Calculated properties

At the GFN1-xTB (tight binding) level, C5GeSi5Sn (Cm, no. 8) shows a density of states within about 0.4 eV of the Fermi energy of 0.183 states/eV per atom.
When unstrained MnTe (NiAs type, P63/mmc) is measured, the ordered moment is 5 μB (for Mn). At the DFT-HSE06 level, manganese monotelluride (Fm-3m, no. 225) (+0.5% biaxial strain in the (111) plane) (remark: not the ground state) shows a largest local spin magnetic moment μ_spin of 4.542 Bohr magnetons.
According to PET-OMat-S (machine-learned potential), As2BiCd3P (P-6m2, no. 187) has a formation enthalpy of 0.09 eV/atom.
At the HSE06@PBE level, ordered Ba0.75Sr0.25Te (Pm-3m, no. 221) (+2% uniaxial strain along [110], other dimensions held) shows a calculated E_gap of 2.20 eV.
At the PBE+D4 level, SSeTeZn3 (P3m1, no. 156) (remark: doubtful: it includes the strain energy of another functional's geometry) shows a formation enthalpy of -0.60 eV/atom.
At the DFT-PBEsol level, AlMg (P2/m, no. 10) shows a mean atomic volume of 19.3 Å³ per atom.
At the vdW-DF-C09 level, ordered Cd0.8Zn0.2Te (Imm2, no. 44) (-3% biaxial strain in the (001) plane, other dimensions held) shows a strain energy per atom of 19.05 meV/atom and an avg. in-plane stress (+ = tension) of -3.179 GPa.
At the DFT (LDA) level, AgAuSn8 (C222, no. 21) shows a density of states within about 0.2 eV of the Fermi energy of 0.463 states/eV per atom.
According to DFT-PBEsol, zirconium(IV) oxide (P42/nmc, no. 137) (-1% uniaxial strain along [001]) has a ⟨ε⊥⟩ of 0.114 %.
According to HSE06@PBE, caesium aluminate (Fd-3m, no. 227) (+2% biaxial strain in the (001) plane) has a calculated E_gap of 6.03 eV.
At the DFT-PBE level, MoN2Ti (P63/mmc, no. 194) (-3% biaxial strain in the (0001) plane, other dimensions held) shows a lowest ω_opt(Γ) (< 0 if imaginary) of 139.2 cm-1.
According to DFT (LDA), ordered Ga0.75Al0.25Sb0.25As0.75 (Pm, no. 6) (remark: doubtful: the gap is so narrow that the bands may be inverted) has a hole effective mass mh* harmonically averaged over directions of 0.054 m0.
According to DFT-PBEsol, chalcopyrite magnesium silicon nitride (I-42d, no. 122) (-1% uniaxial strain along [001]) has a hole effective mass mh* harmonically averaged over directions of 1.404 m0, a strain energy per atom of 0.250 meV/atom and a uniaxial stress σ (positive in tension) of -0.737 GPa.
At the RPBE level, lithium metaniobate (C2/m, no. 12) (remark: doubtful: it includes the strain energy of another functional's geometry) shows a total-energy difference E − E_R-3c of -4.17 meV/atom.
At the SevenNet-l3i5 (machine-learned potential) level, ReMoO6 (P4mm) (on the lattice of WMoO6) shows an incompressibility of 86 GPa.
At the vdW-DF-C09 level, CuBiO2 (Immm) (-1.5% biaxial strain in the (010) plane) shows a strain energy per atom of 4.389 meV/atom and an avg. in-plane stress (+ = tension) of -2.915 GPa.
At the DFT-r2SCAN level, a sheet of CrOCl (remark: without LO-TO splitting) shows a highest phonon wavenumber at q = 0 (without LO–TO splitting) of 621 cm-1.
According to MACE-MPA-0 (machine-learned potential), SbGaAl2N4 (Pm) has a formation enthalpy of -0.55 eV/atom.
According to DFT-HSE06, a freestanding sheet of PbSb2Se2Te2 (remark: doubtful: the step to a band edge, which was taken from another method's bands, may not hold here) has a calculated E_gap of 0.42 eV.
At the DFT-PBE level, Sc2AlN3 (P-3m1) shows a G_VRH of 144.0 GPa, a Young's modulus (Voigt–Reuss–Hill average) of 351.9 GPa, an elastic stiffness coefficient c11 of 423.8 GPa, an elastic stiffness coefficient c12 of 120.2 GPa and an elastic stiffness coefficient c13 of 87.29 GPa.
As measured, HfGeO4 (I41/a) at ambient pressure has a volume of 10.34 Å³/atom (diffraction). According to LAK, scheelite-type hafnium germanate (at 10 GPa) has a mean atomic volume of 10.2 Å³ per atom.
According to PBE+D3(BJ), ordered MoSe0.75S1.25 (Cm, no. 8) has a hole effective mass mh* harmonically averaged over directions of 0.802 m0.
Experiment gives unstrained MoNi4 (I4/m) a volume of 11.66 Å³/atom (diffraction). According to PET-OMat-S (machine-learned potential), MoNi4 (I4/m, no. 87) (+1% biaxial strain in the (001) plane) has a mean atomic volume of 11.7 Å³ per atom.
According to RPBE, AlGa2P3 (Cmc21, no. 36) (Cmc21 order with 33% unlike pairs) (remark: doubtful: it includes the strain energy of another functional's geometry) has an energy measured from that of the Cmc21 ordering with an unlike-pair fraction of 44% of -0.479 meV/atom.